DFT results

PBEsol gives TaWO₄ in Pmn2₁ a N(E) within ~0.4 eV of EF of 0.386 states/eV per atom.

PBE+D3(BJ) gives Bi₂Te₂Se in R3m (-1.6% uniaxial deformation along [11̄00]) a hole effective mass mh* harmonically averaged over directions of 0.099 mₑ, a strain-induced change in total energy of 1.305 meV/atom and an axial stress under uniaxial loading (tensile positive) of -0.814 GPa.

revTPSS gives B1 ZnO a cell volume per atom of 9.8 Å³/atom. As measured, ZnO (P63mc) has a volume of 11.90 Å³/atom (293 K, diffraction).

PBEsol gives ordered Ge₀.₇₅Si₀.₂₅ in P6₃mc ((0001)-plane biaxial strain: -0.8%) a lowest q = 0 optical phonon frequency ν_opt (minus sign if imaginary) of 49.32 1/cm.

MEAM (force field) predicts that fct FePt ((001)-plane biaxial strain: -0.8%) has a cell volume per atom of 13.3 Å³/atom. Experimentally, unstrained FePt (P4/mmm) has a volume of 13.70 Å³/atom (diffraction).

HSE06@PBE gives ordered GaP₀.₅As₀.₅ in P3m1 (-3% biaxial strain parallel to (101̄0), zero out-of-plane strain) a calculated electronic band gap of 1.51 eV. Experiment gives unstrained GaP0.5As0.5 (alloy, F-43m) a band gap of 2.05 eV.

PBEsol gives Pb₁₁Bi in Pmm2 (+1.6% uniaxial deformation along [001]) a cell volume per atom of 30.0 Å³/atom.

PBEsol gives RhPtCuAl₃ in Pmmm a cell volume per atom of 15.9 Å³/atom.

WC predicts that CdS in P6₃mc has a calculated minimum direct energy gap of 1.029 eV. Measurements on CdS (zincblende, F-43m) find a band gap of 2.4 eV (300 K, direct).

r²SCAN predicts that YSc2GaN4 in C2/m (-3.6% uniaxial strain along [001]) has a calculated electronic band gap of 0.63 eV.

rVV10 predicts that CrBr2 in P-3m1 (at 3 GPa) has a cell volume per atom of 23.6 Å³/atom.

LDA predicts that In3AlO6 in R3 (+1% biaxial strain in the (10-10) plane) has a strain-induced change in total energy of 1.816 meV/atom and an average in-plane normal stress (+ tensile, − compressive) of 2.889 GPa.

HSE06@PBE predicts that cubic HfO₂ has a calculated minimum direct energy gap of 5.527 eV. When HfO2 (monoclinic, P21/c) is measured, the smallest direct gap is 5.61 eV (powder, 300 K, diffuse reflectance).

PBEsol gives perovskite-type Sc₃BIn (remark: doubtful: differences from other cells or methods may come from unequal k-meshes, smearings or other settings) a polycrystalline shear modulus in the Voigt-Reuss-Hill approximation of 58.10 GPa, a Young's modulus (Voigt–Reuss–Hill average) of 141.4 GPa, a C11 of 171.6 GPa, a C12 of 39.00 GPa, a C44 of 53.18 GPa and a Voigt-Reuss-Hill Poisson ratio ν_VRH of 0.217.

GW (G0W0 from PBEsol) gives wurtzite MgTe in P63mc (+0.8% uniaxial strain along [0001]) a calculated electronic band gap of 3.48 eV. Experiment gives unstrained MgTe (β, wurtzite, P63mc) a band gap of 3.49 eV (direct).

MACE-MPA-0 (machine-learned potential) gives Ga3Al2N3Bi2 in R3m (remark: without LO-TO splitting) a highest optical phonon frequency at Γ of 523 1/cm.

MACE-MPA-0 (machine-learned potential) gives CaF₂ in Fm3̄m (under uniaxial strain of +1% in the [001] direction, other dimensions fixed) a strain-induced change in total energy of 0.604 meV/atom and an axial stress under uniaxial loading (tensile positive) of 1.362 GPa.

MACE-MPA-0+D3(BJ) (machine-learned potential) predicts that BiSbS₃ in R3m (+1.5% uniaxial deformation along [11̄00]) has a cell volume per atom of 24.8 Å³/atom.

MACE-MPA-0 (machine-learned potential) predicts that 2H delafossite CuInO₂ has a bulk modulus K of 109 GPa.

SevenNet-l3i5 (machine-learned potential) predicts that InGaAlP₃ in P3m1 has a bulk modulus K of 64 GPa.

PET-MAD-S 1.6 (machine-learned potential) predicts that Ga₂AlN₃ in P3m1 (remark: without LO-TO splitting) has a highest optical phonon frequency at Γ of 762 1/cm.

LDA predicts that Hf₃VN₄ in Imm2 has a cell volume per atom of 10.4 Å³/atom.

LDA predicts that ordered In₀.₅Ga₀.₅Se in P6̄m2 has a formation energy per atom of -0.51 eV atom⁻¹.

PET-OMAD-S (machine-learned potential) gives In₃Ga₄N₇ in R3m a polycrystalline shear modulus in the Voigt-Reuss-Hill approximation of 69.87 GPa, a Young's modulus (Voigt–Reuss–Hill average) of 181.8 GPa, a C11 of 257.4 GPa, a C12 of 99.42 GPa, a C13 of 85.96 GPa and a C33 of 315.8 GPa.